DFT results

1. ordered MgS0.875Se0.125 [P3m1], +0.5% uniaxial strain along [1-100]: DFT-r2SCAN computed bandgap 3.23 eV
2. rutile TiO2, +3% uniaxial strain along [001]: GFN1-xTB (tight binding) computed bandgap 1.43 eV [expt.: unstrained TiO2 (rutile, P42/mnm): band gap = 3.0 eV (bulk)]
3. HgCd3S2Se2 [P3m1], +2% biaxial strain in the (0001) plane, other dimensions held: DFT-HSE06 computed bandgap 0.82 eV
4. ordered Ge0.375Si0.625 [Cmm2], +1.6% uniaxial strain along [010]: GW (G₀W₀@PBEsol) computed bandgap 0.74 eV
5. Pt3Ni3GeSi2 [I-4m2], +1.5% biaxial strain in the (001) plane, other dimensions held: DFT-PBEsol computed bandgap 0.00 eV
6. Li2TaNbO6 [C2], +1% biaxial strain in the (100) plane: DFT (LDA) computed bandgap 3.69 eV
7. ordered Mg0.2Zn0.8O [Cm]: AM05 computed bandgap 1.22 eV [expt.: Mg0.2Zn0.8O (alloy, wurtzite, P63mc): optical gap = 3.75 eV (film, 300 K, nominal composition, Mg fraction 0.1725 by EDX, Tauc plot of absorption)]
8. 2H-SnS2 [P-3m1], +1.6% biaxial strain in the (0001) plane: BLYP+D3(BJ) (remark: doubtful: it relaxed to a cell whose proportions differ from the given one's by over 8%) computed bandgap 0.43 eV [expt.: unstrained SnS2 (2H, P-3m1): band gap = 2.2 eV (indirect)]
9. MnS [P63/mmc], -3.6% uniaxial strain along [0001], other dimensions held: DFT-PBE computed bandgap 0.00 eV
10. LiLaTi2O6 [I-42m], at 6 GPa: DFT-r2SCAN computed bandgap 2.64 eV
11. SrZrPt4 [F-43m], +0.75% biaxial strain in the (110) plane: DFT-PBE computed bandgap 0.00 eV
12. CdMnTe2 [Cm], +1.5% biaxial strain in the (001) plane, other dimensions held: PBEsol0 (remark: doubtful: the step to a band edge, which was taken from another method's bands, may not hold here) computed bandgap 2.70 eV [expt.: unstrained CdMnTe2 (alloy, F-43m): band gap = 2.1 eV (293 K, optical absorption edge)]
13. MgZnGaAl3O8 [R3m]: HSE06@PBE computed bandgap 5.81 eV
14. CuPt-ordered Al0.5Ga0.5As: RPBE computed bandgap 0.70 eV
15. AuAgIn3 [C2], on the lattice of AuAgSn3: r2SCAN+rVV10 computed bandgap 0.00 eV
16. ZrGeO4 [P-4m2]: PBEsol0 computed bandgap 3.38 eV
17. Ti2MoNbRu4 [Pmmm]: DFT-PBE computed bandgap 0.00 eV
18. Sn2Ge2SSe3 [Pm]: vdW-DF-cx computed bandgap 0.61 eV
19. Zr3N4 [Fd-3m]: DFT-HSE06 computed bandgap 1.59 eV [expt.: Zr3N4 (phase not stated): band gap = 2.2 eV (approximate value)]
20. LiBaF3 [Pm-3m], +1.5% shear strain between [110] and [001]: DFT-PBEsol computed bandgap 6.57 eV [expt.: unstrained LiBaF3 (Pm-3m): optical gap = 10.08 eV (single crystal, VUV absorption edge)]
21. Mo2IrCu [Pmm2]: DFT-PBEsol computed bandgap 0.00 eV
22. Cs2BrI [P4/mmm]: GW (G₀W₀@PBE) computed bandgap 5.76 eV
23. ScTaO4 [P-4m2], on the lattice of YTaO4: DFT-r2SCAN computed bandgap 3.02 eV
24. InTe [C2/m]: PBE+D3(BJ) (remark: doubtful: the gap is so narrow that the bands may be crossed or inverted) computed bandgap 0.09 eV [expt.: InTe (I4/mcm): band gap = 0.22 eV (polycrystal, optical absorption)]
25. Ga2Al2PAs3 [P-4m2], +1% biaxial strain in the (001) plane, other dimensions held: GW (G₀W₀@PBE) computed bandgap 1.76 eV
26. zinc-blende ZnS [F-43m], -1% biaxial strain in the (111) plane: DFT-HSE06 computed bandgap 2.96 eV [expt.: unstrained ZnS (cubic, F-43m): band gap = 3.68 eV (298 K)]
27. cubic perovskite KNiF3 [Pm-3m], +3% biaxial strain in the (001) plane, other dimensions held: vdW-DF-cx computed bandgap 1.12 eV [expt.: unstrained KNiF3 (cubic perovskite, Pm-3m): band gap = 6.2 eV (approximate value)]
28. Zr2TaMoC4 [C2/m]: DFT-r2SCAN computed bandgap 0.00 eV
29. LaAlO3 [Imma], at 9 GPa: WC computed bandgap 3.70 eV [expt.: LaAlO3 (R-3c) at ambient pressure: band gap = 5.6 eV (single crystal, optical measurement)]
30. TaCo [P-6m2]: rSCAN computed bandgap 0.00 eV
31. Ti2B [Fd-3m]: DFT (LDA) computed bandgap 0.00 eV
32. InBN2 [R32], at 12 GPa: rev-vdW-DF2 computed bandgap 0.00 eV